Calculated properties

[LDA] Bi1 Li2 Nb1 O6 (R-3): average volume per atom = 10.9 Å³ per atom
[PBEsol] Al1 As6 Ga6 Sb1 (Cm), under biaxial strain of -1.6% in the (001) plane: average volume per atom = 23.3 Å³ per atom
[PBE] As2 Ga3 In3 P4 (Cm): average volume per atom = 24.6 Å³ per atom
[PBEsol] 27R-SiC (R3m), -1% uniaxial strain along [1-100]: average volume per atom = 10.3 Å³ per atom; vs lab value: unstrained SiC (27-layer polytype, R3m): volume = 10.34 Å³/atom (diffraction)